Simulation summary

When orthorhombic RbVMnO6 (space group Imma) is calculated with DFT-r2SCAN (remark: doubtful: it includes the strain energy of another functional's geometry), the formation energy from the elements is -1.8 eV per atom.
When orthorhombic Co2AlSb (space group Pmn2_1) is calculated with MACE-MPA-0 (machine-learned potential) (remark: without LO-TO splitting), the highest-frequency Γ mode without LO–TO splitting is 291 cm⁻¹.
When tetragonal Ba2Sc2MnO6 (space group I4/mmm) is calculated with PET-OMat-S (machine-learned potential), the volume is 16 A^3/atom.
When SrHfO3 (Pnma) is measured, the band gap is 6.1 eV (film, spectroscopic ellipsometry). When tetragonal strontium hafnate (space group P4/mbm) (-4.5% biaxial strain in the (110) plane) is calculated with PBE0@PBE, the calculated lowest direct bandgap is 6.111 eV.
When BaZrO3 (space group I4/mcm) (-1.5% uniaxial strain along [001], other dimensions held) is calculated with DFT-PBEsol (remark: doubtful), the maximum distance from Ba to its first-shell neighbors is 3.024 Å.
When tetragonal LuHf2TaO8 (space group I-4) is calculated with DFT-r2SCAN, the calculated band gap is 4.3 eV.
We ran rSCAN on hexagonal IrNiGe (space group P6_3/mmc) and found that its calculated band gap is 0.0 eV.
Measurements on unstrained GeS (amorphous) find a density of 3.31 g/cm³ (freshly precipitated powder). When rhombohedral germanium monosulfide (space group R3m) (+1% uniaxial strain along [0001]) is calculated with DFT-PBEsol, the unit cell dimension a is 3.752 Å, the mass density is 4.471 g cm⁻³, the average nearest-neighbour interatomic distance is 2.550 Å, the minimum first-shell distance around Ge is 2.550 Å and the avg. transverse strain εT is -0.215 %.
We ran DFT-PBEsol on trigonal PbIrPAs (space group P3m1) and found that its volume is 24 A^3/atom.
When cubic Sr3CdF8 (space group Pm-3m) is calculated with PET-MAD-S 1.6 (machine-learned potential) (remark: without LO-TO splitting), the highest-frequency Γ mode without LO–TO splitting is 366 cm⁻¹.
We ran DFT-PBE on rhombohedral InGa2N3 (space group R3) (-2.4% biaxial strain in the (0001) plane) and found that its directional harmonic mean hole mass ⟨1/mh*⟩⁻¹ is 0.264 mₑ, its energy difference ΔE with respect to the unstrained lattice is 16.22 meV/atom and its average in-plane normal stress (+ tensile, − compressive) is -8.370 GPa.
We ran PET-MAD-S 1.6 (machine-learned potential) on tetragonal tungsten triselenide (space group P4/nmm) and found that its Hill-averaged shear modulus GH is 14.02 GPa, its polycrystalline Young's modulus (Hill) is 36.32 GPa, its C11 is 95.38 GPa, its C12 is 71.34 GPa, its C13 is 19.01 GPa and its C33 is 12.78 GPa.
When LaYGa2O6 (space group P4/mmm) (at 2 GPa) is calculated with optB88-vdW, the calculated band gap is 3.0 eV.
When Pb3SSeTe (space group P3m1) is calculated with DFT (LDA), the formation energy from the elements is -0.5 eV per atom.
As measured, CaAl2 (Fd-3m) has a volume of 21.49 Å³/atom (diffraction). When C15 CaAl2 (space group Fd-3m) is calculated with vdW-DF-cx, the volume is 21 A^3/atom.
We ran DFT-r2SCAN on hexagonal Ti2Nb3N5 (space group P-6m2) and found that its density of states N(E) averaged over approximately EF ± 0.2 eV is 0.487 states/eV per atom.